SCAN gives RuCoNiSi6 in I4mm an average volume per atom of 13 Å³/atom.
MACE-MPA-0 (machine-learned potential) predicts that CoPt2NiSi4 in Pm (-3% biaxial strain in the (010) plane) has an average volume per atom of 13 Å³/atom.
SevenNet-0 (machine-learned potential) gives Mn6AgZnN2 in P4/mmm (uniaxially strained by +2% along [110]) an average volume per atom of 12 Å³/atom.
PBE predicts that InGa4As5 in Imm2 (-1% biaxial strain in the (001) plane) has an average volume per atom of 25 Å³/atom.
Experimentally, FeNi (P4/mmm) has a volume of 11.49 Å³/atom (diffraction). rVV10 predicts that FeNi in R-3m has an average volume per atom of 11 Å³/atom.
PBEsol predicts that Hf3MoNb2N6 in P-3m1 has an average volume per atom of 11 Å³/atom.
LDA gives ordered Ge0.25Si0.75 in P3m1 (+3% (0001) biaxial strain) an average volume per atom of 21 Å³/atom.
PBE gives MgZn5O6 in P3m1 (+2% biaxial strain in the (0001) plane) an average volume per atom of 13 Å³/atom.
Experiment gives CrB2 (P6/mmm) at ambient pressure a volume of 7.82 Å³/atom (diffraction). r²SCAN predicts that AlB2-type CrB2 in P6/mmm (4 GPa) (remark: doubtful) has an average volume per atom of 8 Å³/atom.
PW91 predicts that AuYTe2 in R3m has an average volume per atom of 36 Å³/atom.
PET-OMAD-S (machine-learned potential) gives CaSc2Si2 in P4mm an average volume per atom of 29 Å³/atom.
Experimentally, Si3N4 (P63/m) has a volume of 10.39 Å³/atom (200 K, diffraction). LDA gives γ-Si3N4 in Fd-3m an average volume per atom of 8 Å³/atom.
rev-vdW-DF2 gives MgSnO2 in P4mm an average volume per atom of 18 Å³/atom.
PET-OMat-S (machine-learned potential) gives LaIr3GeSi in P6/mmm an average volume per atom of 18 Å³/atom.
vdW-DF-cx gives SnWO5 in I4mm (20 GPa) an average volume per atom of 14 Å³/atom.
SevenNet-0 (machine-learned potential) predicts that ordered Mg0.4Cd0.6O in I-4m2 has an average volume per atom of 15 Å³/atom.